Calculated properties

Calculations on Cs2NaYCl6 (space group Fm-3m) with PBEsol yield an atomic volume of 30.2 A^3/atom. Experiment gives it a volume of 30.97 Å³/atom (diffraction).